r2SCAN gives InGa3Al2P6 (space group P3m1) a mean electron effective mass of 0.20 m_e. PBEsol gives TiMoIr3Co3 (space group P-4m2) (+1% isotropic strain within the (001) plane) a density of states within about 0.2 eV of the Fermi level of 0.707 states/eV per atom, an energy relative to the unstrained cell of 3.724 meV/atom and a mean in-plane stress, positive in tension of 4.775 GPa. PBE gives SrNiO2 (space group Cmcm) (no spin) (remark: doubtful) a density of states within about 0.4 eV of the Fermi level of 0.477 states/eV per atom. PBE gives HfTi3O8 (space group Cmmm) (-1% uniaxial strain along [100]) a longest distance from Ti to its first shell of neighbours of 2.035 Å and a mean transverse strain of 0.144 %. LDA gives Mg3SSe2 (space group P3m1) (remark: doubtful: the cell isn't fully relaxed) a hole mass (harmonic mean over directions) of 0.516 m_e. HSE06@PBE predicts that Sr2Br3I (space group P-6m2) (+1.5% isotropic strain within the (10-10) plane) has a theoretical smallest direct gap of 4.034 eV. GFN1-xTB (tight binding) gives PtS2 (space group P-3m1) a lowest optical phonon at the zone centre (negative if imaginary) of -264.9 cm⁻¹. PBE predicts that linnaeite (Co3S4) has a volume of 14.3 Å³/atom. Measurements on it find a volume of 14.91 Å³/atom (diffraction). PBE gives NaCuBr2 (space group P4/mmm) a bulk modulus of 32 GPa. PBEsol gives Ga3AlN4 (space group C2/m) (in the unit cell of Sc3AlN4) (remark: doubtful: the gap is so narrow that the bands may be inverted) a mean electron effective mass of 0.23 m_e. r²SCAN+rVV10 predicts that NbZrGe2O8 (space group I-4m2) has a formation energy of -2.47 eV/atom. PBEsol gives AlMoC (space group P31m) a formation energy of 0.00 eV/atom. MACE-MPA-0 (machine-learned potential) gives CrCo2NiB4 (space group Pm) a volume of 8.0 Å³/atom. r2SCAN predicts that WCo2 (space group P-3m1) has a density of states within about 0.2 eV of the Fermi level of 0.793 states/eV per atom, a mean Fermi velocity of 3.380 10⁵ m/s, a spin polarisation near the Fermi level of -51.86 % and a largest spin moment on one atom of 1.650 μB. PBE0@PBE gives gamma-InSe (space group R3m) (+3% uniaxial strain along [0001], other dimensions held) a theoretical smallest direct gap of 1.373 eV. Measurements on unstrained InSe (rhombohedral, R3m) find a smallest direct gap of 1.35 eV. PBE gives monoclinic CuF2 (space group P21/c) ([001] axis strained uniaxially by -4.5%) (remark: not the ground state) a lattice constant a of 3.377 Å, a lattice constant b of 4.712 Å, a lattice constant c of 5.166 Å, a density of 4.712 g/cm³, a mean distance to the nearest neighbour of 1.937 Å and a shortest distance from F to its first shell of neighbours of 1.937 Å. As measured, CuF2 (P21/c) has a = 3.302, b = 4.56, c = 5.352 Å (295 K, powder X-ray diffraction, on the paper's own axes). As measured, unstrained CuF2 (P21/c) has a density of 4.85 g/cm³. PBE+D3(BJ) predicts that MoWS4 (space group Cm) has a mean distance from the Mo site to its 6 nearest neighbours of 2.404 Å. HSE06@PBE gives Ba3MgNb2O9 (space group P-3m1) (pressurized to 7.5 GPa) a theoretical smallest direct gap of 4.936 eV. SevenNet-0 (machine-learned potential) predicts that GaAs (+2% isotropic strain within the (001) plane) has a lowest optical phonon at the zone centre (negative if imaginary) of 211.1 cm⁻¹. GLLB-SC gives Zn3S2Se (space group I-4m2) (-0.5% isotropic strain within the (001) plane) a theoretical band gap of 3.04 eV. r2SCAN predicts that Cd3ZnSe2Te2 (space group P3m1) has a hole mass (harmonic mean over directions) of 0.254 m_e, a shear modulus (Hill average) of 14.88 GPa, a Young's modulus (Hill average) of 40.28 GPa, an elastic constant C11 of 63.80 GPa and an elastic constant C12 of 36.12 GPa. PBEsol predicts that rocksalt ScSb (space group Fm-3m) has a volume of 24.5 Å³/atom. Measurements on it find a volume of 25.05 Å³/atom (diffraction). rev-vdW-DF2 predicts that PbGeBr2I2 (space group R-3m) has a volume of 35.6 Å³/atom. GFN1-xTB (tight binding) predicts that CoSi2 (space group I4/mmm) has a volume of 12.9 Å³/atom. Experimentally, CoSi2 (Fm-3m) has a volume of 12.87 Å³/atom (diffraction). PET-OMat-S (machine-learned potential) gives CuFeSe2 (space group R-3m) (initial structure: R-3m) a lowest optical phonon at the zone centre (negative if imaginary) of 70.46 cm⁻¹. PET-MAD-S 1.6 (machine-learned potential) predicts that Sn2GeSi (space group R3m) ([11-20] axis strained uniaxially by +2.4%) has a volume of 28.5 Å³/atom. PET-OMAD-S (machine-learned potential) predicts that Y2Ti2O5Se2 (space group I4/mmm) (pressurized to 4 GPa) has a volume of 14.8 Å³/atom. rev-vdW-DF2 predicts that ReMoS3Se (space group P3m1) has a net magnetic moment of 0.07 μB/atom. PBE+U predicts that FeNi2O3 (space group P-3m1) (remark: not the ground state) has a density of states within about 0.2 eV of the Fermi level of 0.196 states/eV per atom, a spin polarisation near the Fermi level of -99.23 % and a largest spin moment on one atom of 3.669 μB. HSE06 predicts that Ga3B3N4Sb2 (space group P-6m2) has a theoretical band gap of 0.00 eV. PET-OMat-S (machine-learned potential) gives ZrCu (space group Pm-3m) a longitudinal speed of sound in a polycrystal of 4.444 km/s, a transverse speed of sound in a polycrystal of 1.791 km/s and an elastic Debye temperature of 233.0 K. As measured, ZrCu (amorphous) has a transverse speed of sound of 1.98 km/s (ultrasonic velocity) and a Debye temperature of 231 K. TPSS predicts that Cs2TiBr3I3 (space group R3m) has a formation energy of -1.45 eV/atom.